Calculated properties

Ag2HgSiO4 (space group I-42m) / SevenNet-0 (machine-learned potential) / volume 15.1 Å³/atom
InGa5NPSb4 (space group Pmm2) / GGA-PBEsol / volume 24.3 Å³/atom
PdCuAsO (space group P4/nmm) / HISS / volume 17.1 Å³/atom
Sc3Os3Ge2Si (space group P-62m) / r²SCAN / volume 15.7 Å³/atom
AlHfNbO6 (space group P-31c) / r²SCAN / volume 10.8 Å³/atom
lead dioxide (space group I4/m), -3% uniaxial strain along [110] / r²SCAN / volume 17.4 Å³/atom [expt.: unstrained PbO2 (P42/mnm): volume = 13.87 Å³/atom (diffraction)]
La2Rh2Sb (space group Immm) / OFR2 / volume 22.7 Å³/atom
Sr6Ag3Al2Sn (space group C2) / rMS-RPBEl (remark: doubtful: it relaxed to a cell whose proportions differ from the given one's by over 8%) / volume 34.6 Å³/atom
Na2LiCe3S6 (space group C2/m) / PET-OMat-S (machine-learned potential) / volume 24.2 Å³/atom
Ge3C (space group Imm2) / PET-OMat-S (machine-learned potential) / volume 18.0 Å³/atom
AlWCN (space group P3m1) / OFR2 / volume 11.8 Å³/atom
lithium metaborate (space group C2/c) / rVV10 / volume 9.9 Å³/atom [expt.: LiBO2 (P21/c): volume = 9.26 Å³/atom (diffraction)]
Nb2Mo3 (space group R-3m), at 4 GPa / HSE / volume 16.0 Å³/atom
NiCN2 (space group R-3m) / HSE / volume 10.1 Å³/atom [expt.: NiCN2 (P63/mmc): volume = 9.98 Å³/atom (293 K, diffraction)]
Nb10CoRh (space group C2/m) / PET-OMat-S (machine-learned potential) / volume 17.3 Å³/atom
YTiNb2Ge2 (space group P4mm) / r²SCAN / volume 19.2 Å³/atom